DFT results

crystal  space group  case  functional  V/N [Å3/atom]  observed
Ti2AgB2  Cmmm, no. 65  -  PBEsol  12  -
CsNa2CeCl6  R3, no. 146  -  r2SCAN  31  -
Hf2Ti2As  P-3m1, no. 164  -  HSEsol  19  -
HfZr2  P6/mmm  -  HISS  23  -
Na2CaGeCl6  R3, no. 146  P = 2 GPa  MACE-MPA-0 (machine-learned potential)  25  -
AuAg2  C2/m, no. 12  -2.25% isotropic strain within the (001) plane  HSE06  17  -
CdFe2SiP  I4mm  -  HSE06  13  -
Ni3Ag  C2/m  -  EAM (force field)  13  -
TiTaO4  I41md, no. 109  -  PBEsol  11  -
Ni3In  Pm-3m, no. 221  -  TPSS  13  -
Ni6Zn2N  Fm-3m, no. 225  -  PET-OMat-S (machine-learned potential)  11  -
MgZrRhZn  F-43m, no. 216  -  r2SCAN-L  17  -
NiAs-type MgSe  P63/mmc  +0.75% biaxial strain in the (0001) plane  PET-OMAD-S+D3(BJ) (machine-learned potential)  20  -
GeSiC  Cm, no. 8  -  HISS+SOC  14  -
Hf3ON  R3m, no. 160  -  r2SCAN+D3(BJ)-ATM  14  -
RhNi3Al4  Im-3m  -  LAK  13  -
OsHBr6  C2/m, no. 12  P = 8 GPa  rVV10  21  -
La2Y2O4TeSe  Amm2, no. 38  -  MACE-MPA-0+D3(BJ) (machine-learned potential)  19  -
PtAu5  Cmmm  -1.2% biaxial strain in the (100) plane  r2SCAN+SOC  17  -
ordered Ba0.5Sr0.5PdAs  P-3m1, no. 164  -  r2SCAN  25  -
BeZn4Se5  I-4m2  -  PET-MAD-S 1.6 (machine-learned potential)  22  -
ordered K0.5Na1.5HOCl  Pm, no. 6  -  PBEsol  16  -
VTa4  R-3m, no. 166  -  r2SCAN+SOC  17  -
CuPtF6  R-3, no. 148  +2% [0001] uniaxial strain  SevenNet-0 (machine-learned potential)  13  unstrained CuPtF6 (P-1): volume 12.28 Å³/atom (diffraction)